DFT results

SevenNet-0 (machine-learned potential) predicts that cubic BaCl$_{2}$ has a V/N of 33.9 Å³ per atom. In experiments on it, the volume is 32.95 Å³/atom (diffraction).